DFT results

formula; symmetry; system; theory; remark; result; experiment
CdTiSeO6; P312; -; r2SCAN+rVV10; -; formation energy -1.73 eV per atom; -
InCu2Sr2; Immm; -; PBEsol; -; "near-Fermi-level density of states (DOS, window half-width ≈ 0.2 eV) 0.568 states/eV per atom; G_VRH 20.94 GPa; Young's modulus E in the Hill approximation 54.12 GPa; polarization-averaged intraband plasma energy 3.983 eV; ⟨ρλ⟩ (orientational average) 17.42 10⁻¹⁶ Ω m²; Poisson's ratio from the Hill-averaged bulk and shear moduli 0.292"; -
Zr3HfB4; Cm; -; r2SCAN+SOC; -; near-Fermi-level density of states (DOS, window half-width ≈ 0.2 eV) 0.622 states/eV per atom; -
chalcopyrite AgInSe2; I-42d; -3% uniaxial strain along [110]; GAM; without LO-TO splitting; highest optical phonon frequency at Γ 180 cm^-1; unstrained AgInSe2 (I-42d): highest zone-centre phonon = 219 cm⁻¹ (single crystal, polarised far-infrared reflectivity at room temperature)
β-indium monoselenide; -; -; optB88-vdW; -; calculated band-gap energy 0.18 eV; band gap = 1.34 eV (as the energy of the lowest free exciton, at 17 K, by optical absorption, on a single crystal)
ZrGeS3Se; Cmc21; -; LDA; -; volume per atom 20.7 Å³/atom; -
Ta4AlGe; I422; -; LDA; -; near-Fermi-level density of states (DOS, window half-width ≈ 0.2 eV) 0.606 states/eV per atom; -
MgZn2SSeTe; P1; -; rMS-RPBEl; doubtful: it includes the strain energy of another functional's geometry; formation energy -0.74 eV per atom; -
CdZn6S7; R3m; -; PBEsol; -; me* 0.17 m₀; -
SnHgAg2S3Se; Cm; uniaxial [010] strain of -2%; BEEF-vdW; -; volume per atom 26.9 Å³/atom; -
GaCdSc; P-6m2; using the ScAgGa cell parameters; PBEsol; -; "in-plane ρλ product 13.31 10⁻¹⁶ Ω m²; ρλ along the c-axis 8.584 10⁻¹⁶ Ω m²"; -
Rb2CsI3; P-3m1; -; LDA; -; lowest optical phonon frequency at Γ (imaginary shown as negative) 43.77 cm^-1; -
ZnLaMg4; P4/mmm; -; MACE-MPA-0 (machine-learned potential); -; "G_VRH 17.34 GPa; Young's modulus E in the Hill approximation 45.10 GPa; C11 45.80 GPa; C12 28.88 GPa; C13 35.22 GPa; C33 54.25 GPa"; -
AgRbCs2F4; Immm; -; HSE06; -; calculated band-gap energy 4.05 eV; -
ThSrBr6; R-3; ε_biax = +1% in the (0001) plane; r2SCAN; -; static relative permittivity 7.2; -
Hg5ZnLa2Si2; Amm2; -; PBEsol; -; "near-Fermi-level density of states (DOS, window half-width ≈ 0.4 eV) 0.326 states/eV per atom; G_VRH 36.44 GPa; Young's modulus E in the Hill approximation 94.82 GPa; largest normal-mode wavenumber at the simulation cell's Brillouin-zone center 337.7 cm^-1; energy of mixing ΔE_mix (reference states: LaZn3Si and LaHg3Si, both in space group I4mm) -7.957 meV per atom; Poisson's ratio from the Hill-averaged bulk and shear moduli 0.301"; -
Al2AuCuS4; I-4; -; MVS; -; me* 0.25 m₀; -
GaPOSeS2; P1; -; PBEsol; -; "G_VRH 17.79 GPa; Young's modulus E in the Hill approximation 42.96 GPa; largest normal-mode wavenumber at the simulation cell's Brillouin-zone center 940.3 cm^-1; energy of mixing ΔE_mix (reference states: GaPOS3 and GaPOSe3, both in space group P1) 1.741 meV per atom; Poisson's ratio from the Hill-averaged bulk and shear moduli 0.208; polycrystalline longitudinal sound velocity 3.787 km s⁻¹"; -
KHF; C2/m; -; PET-MAD-S 1.6 (machine-learned potential); -; formation energy -1.91 eV per atom; -
CoB (cobalt monoboride); Cmcm; -; PET-OMat-S (machine-learned potential); -; lowest optical phonon frequency at Γ (imaginary shown as negative) 184.8 cm^-1; -
InV2; I4/mmm; uniaxial [001] strain of -1.5%; r2SCAN+rVV10; -; "in-plane ρλ product 8.716 10⁻¹⁶ Ω m²; ρλ along the c-axis 46.37 10⁻¹⁶ Ω m²; elastic strain energy 1.890 meV per atom; σ (uniaxial, tension positive) -2.656 GPa"; -
Hf2TaW2N5; P3m1; -; r2SCAN; -; near-Fermi-level density of states (DOS, window half-width ≈ 0.2 eV) 0.298 states/eV per atom; -
CuAgAsO4; I-4; shear strain of +3% between the [100] and [001] directions; r2SCAN; -; "largest local spin magnetic moment μ_spin 0.660 μ_B; elastic strain energy 0.829 meV per atom; shear stress τ 0.656 GPa"; -
Sr2SSe; R-3m; -; PBEsol; -; "lowest optical phonon frequency at Γ (imaginary shown as negative) 103.1 cm^-1; average κL at 300 K 7.108 W/(m K); phonon thermal conductivity κph in the plane normal to c at 300 K 7.033 W/(m K); lattice thermal conductivity κL along c at 300 K 7.257 W/(m K); directionally averaged lattice thermal conductivity at 300 K without isotope scattering 7.258 W/(m K)"; -
ZrHf2N2; R3m; -; PBEsol; -; "near-Fermi-level density of states (DOS, window half-width ≈ 0.2 eV) 0.686 states/eV per atom; G_VRH 43.13 GPa; Young's modulus E in the Hill approximation 120.8 GPa; C11 354.2 GPa; C12 97.05 GPa; C13 134.4 GPa"; -
CsVOBr4; C2; -; HSE06; -; formation energy -1.52 eV per atom; -
W4Mo; Fmmm; +1.6% uniaxial strain along [010]; r2SCAN; without LO-TO splitting; highest optical phonon frequency at Γ 239 cm^-1; -
Y2TeSeF2; C2/m; ε_biax = -0.5% in the (010) plane; HSE06; -; calculated Eg^dir 1.746 eV; -
SnHf2GeO8; Cmm2; -; WC; doubtful: it includes the strain energy of another functional's geometry; formation energy -2.57 eV per atom; -
Ga2InSbAs2; Cm; -; HSE06; doubtful: it includes the strain energy of another functional's geometry; formation energy -0.35 eV per atom; -
GeZr2TiO8; Cmm2; -; B3PW91; -; calculated Eg^dir 4.116 eV; -
In2PSb; P3m1; -; MACE-MPA-0 (machine-learned potential); -; formation energy -0.13 eV per atom; -